{"compound": "Nb1 P1 S1", "space_group": "Immm, orthorhombic", "experiment": "volume 16.08 Å³/atom (diffraction)", "method": "PBEsol, at 300 K with vibrations", "PBEsol volume at 300 K including vibrational effects [Å³ per atom]": 15.91}
{"compound": "Er1 O4 P1", "space_group": "Cmcm, orthorhombic", "method": "HSE06", "remark": "4f levels left out", "calculated minimum direct band gap [eV]": 6.91}
{"compound": "H3 Pd1 Ra1", "space_group": "I4/mcm, tetragonal", "method": "r²SCAN", "average volume per atom [Å³ per atom]": 14.2}
{"compound": "Cu2 Rb2 S4 Zr1", "space_group": "C2/m, monoclinic", "method": "HSE06", "calculated Eg [eV]": 0.91}